Calculated properties

LiMg7 in P-6m2, no. 187; r²SCAN; min. optical phonon freq. at Γ (imag. as negative): 105.9 cm⁻¹
AgCu2Co in P-6m2, no. 187, on the lattice of AgCu2Al; r²SCAN; density of states N(E) averaged over approximately EF ± 0.2 eV: 0.529 states/eV per atom; mean carrier speed at the Fermi energy: 5.217 10⁵ m/s; spin polarization around the Fermi energy: -42.21 %; largest local spin magnetic moment μ_spin: 2.027 μ_B
Hg3S2Se in P3m1, no. 156, on the lattice of Cd3S2Se; DFT-LDA; min. optical phonon freq. at Γ (imag. as negative): 15.43 cm⁻¹
rock-salt TiN, +2.25% biaxial strain in the (001) plane; optB86b-vdW; density of states N(E) averaged over approximately EF ± 0.2 eV: 0.448 states/eV per atom; mean carrier speed at the Fermi energy: 6.675 10⁵ m/s; E_strained − E_unstrained: 18.48 meV/atom; mean in-plane normal stress in the tension-positive convention: 13.60 GPa
ordered Ga0.5Al0.5P0.25As0.75 in R3m, no. 160; GGA-PBE; volume per atom: 23 Å^3/atom
Al2PAs in F-43m; RPBE; hole effective mass (harmonic mean over directions): 0.281 m₀; ΔE relative to the R3m configuration: -0.001 meV/atom
WSSe in Cm, no. 8, +1.5% uniaxial strain along [010]; PBE+D3(BJ) (remark: doubtful); me*: 0.51 m₀
Mg3Er2Co2 in Pnma, no. 62; GGA-PBE; formation energy: -0.1 eV/atom
HfGe4SiN8 in R3m, no. 160, +0.8% biaxial strain in the (10-10) plane; GGA-PBEsol; E_strained − E_unstrained: 1.753 meV/atom; mean in-plane normal stress in the tension-positive convention: 3.469 GPa
In5GaP6 in P3m1; PET-OMat-S+D3(BJ) (machine-learned potential); B0: 67 GPa
LiNiVO4 in Imma, no. 74; r²SCAN; largest local spin magnetic moment μ_spin: 1.640 μ_B
open-framework Si (Si24) in Cmcm, no. 63; GGA-PBE; B0: 78 GPa [measured: bulk modulus = 91 GPa (powder, synchrotron X-ray diffraction in a diamond anvil cell)]
LuCu2Tl in Fm-3m, no. 225; GGA-PBEsol; ρ_calc: 12.31 g/cc; mean nearest-neighbour distance: 2.810 angstrom; a: 6.490 angstrom; average Tl-site bond length (8 nearest neighbors): 2.810 angstrom
Be2C in Fm-3m, no. 225, +3% uniaxial strain along [110], other dimensions held; HSE06@PBE; theoretical smallest valence-to-conduction band gap at the same k-point: 4.718 eV
In2Al4PAs5 in Cm, no. 8; MACE-MPA-0 (machine-learned potential); B0: 71 GPa
ordered In0.5Ga0.5Se0.75Te0.25 in P3m1, no. 156, -2.4% biaxial strain in the (0001) plane; r2SCAN+D3(BJ); volume per atom: 28 Å^3/atom